DFT results

scheelite-type lithium gadolinium tungstate (I4̄) by r2SCAN+U (remark: the magnetic order is undecided) -> total magnetic moment per atom 0.58 Bohr magnetons per atom
beryllium metaphosphate (C2) by PBE0 -> calculated minimum vertical gap between the valence and conduction bands 9.18 eV, ρ 2.72 g/cm3, E_hull (compound itself excluded from the hull) 10 meV/atom
BiPd₂Rb (R3̄m) by DFT-r2SCAN -> E_form -0.27 eV/atom
Ag₂Li₄F₁₁ (Cm) by DFT-r2SCAN -> E_form -2.03 eV/atom
Li3Ti2O5 (C2/m) by DFT-r2SCAN -> total magnetic moment per atom 0.00 Bohr magnetons per atom
Cs2AuTaS4 (C2) by r2SCAN+rVV10 -> total magnetic moment per atom 0.00 Bohr magnetons per atom
MgBaAsH (Pmn2₁) by G0W0@r2SCAN -> calculated Eg,dir − Eg (G0W0, no excitonic effects) 0.31 eV
ordered Rb₀.₅K₁.₅S (Pn3̄m) by DFT-r2SCAN -> total magnetic moment per atom 0.00 Bohr magnetons per atom
Cu₆Sr₂P₅ (I4/mmm) by DFT-PBE -> calculated E_gap 0.00 eV
ZnRaTe₂ (Cmc2₁) by DFT-r2SCAN -> E_form -1.22 eV/atom
Zn₃Ni₂Ca (P6/mmm) by DFT-PBE -> atomic volume 16.0 Å³ per atom
Li₃Al₃O₂C₄N₈ (P3̄m1) by DFT-r2SCAN -> E_form -1.02 eV/atom
CsK2AuO2 (Pnma) by DD-r2SCANH with spin-orbit coupling -> calculated E_gap 4.57 eV
NaPdZr2F11 (C2/m) by DFT-r2SCAN -> atomic volume 15.0 Å³ per atom [measured: volume = 14.82 Å³/atom (diffraction)]
Al₂LiSbN₄ (Pc) by r2SCAN+rVV10 -> E_form -0.90 eV/atom
ZnPbRb₂F₆ (Fm3̄m) by DFT-HSE06 -> total magnetic moment per atom 0.00 Bohr magnetons per atom
HgCuSI (Pna2₁) by r2SCAN+rVV10 -> E_form -0.27 eV/atom
BeCaO₂ (P3₁21) by DFT-HSE06 -> calculated E_gap 6.88 eV
Ga₃Ba₂SiH₃ (P3m1) by DFT-r2SCAN -> calculated E_gap 0.00 eV
LiReO4 (P1) by DFT-PBE -> E_form -1.90 eV/atom [measured: LiReO4 (phase not stated): formation enthalpy = -1060.4 kJ/mol (298.15 K)]
OsTiSrKO₆ (F4̄3m) by DFT-r2SCAN -> ρ 6.40 g/cm3, E_coh per atom 5.71 eV/atom
Ga₂Mn₂Ca (C2/m) by DFT-r2SCAN -> E_form -0.32 eV/atom
SnLiSe₂ (P3̄m1) by r2SCAN+rVV10 -> total magnetic moment per atom 0.00 Bohr magnetons per atom
BeMoB (P6̄m2) by DFT-r2SCAN -> total magnetic moment per atom 0.00 Bohr magnetons per atom
hexagonal zirconium ruthenium phosphide by DFT-PBE -> ρ 8.04 g/cm3, E_hull (compound itself excluded from the hull) 15 meV/atom, E_coh per atom 6.61 eV/atom, electronic DOS g(EF) 0.78 per eV per atom
CuLuSe₂ (P3m1) by DD-r2SCANH with spin-orbit coupling -> DD-r²SCANH Eg(min. direct) − Eg(fundamental) 0.43 eV
beta-hafnium nitride chloride by r2SCAN+rVV10 -> ρ 7.46 g/cm3, E_hull (compound itself excluded from the hull) -159 meV/atom, E_coh per atom 6.46 eV/atom
VTl₃Se₄ (I4̄3m), start: r²SCAN by G0W0@r2SCAN -> smallest vertical quasi-particle gap at the G₀W₀ level with an r²SCAN reference 2.57 eV, difference between the direct and fundamental band gaps (G0W0 from r2SCAN) 0.05 eV
IrK₄O₅ (I4) by DFT-r2SCAN -> calculated minimum vertical gap between the valence and conduction bands 1.18 eV
Ac2PbBiSb3 (P-4m2) by r2SCAN+rVV10 -> ρ 8.26 g/cm3, E_hull (compound itself excluded from the hull) 74 meV/atom, E_coh per atom 3.90 eV/atom, electronic DOS g(EF) 0.38 per eV per atom
Mn₂ZnBa₃O₆ (C2) by DFT-HSE06 -> calculated E_gap 2.81 eV
AuLiTe (P4/nmm) by DFT-r2SCAN -> E_form -0.42 eV/atom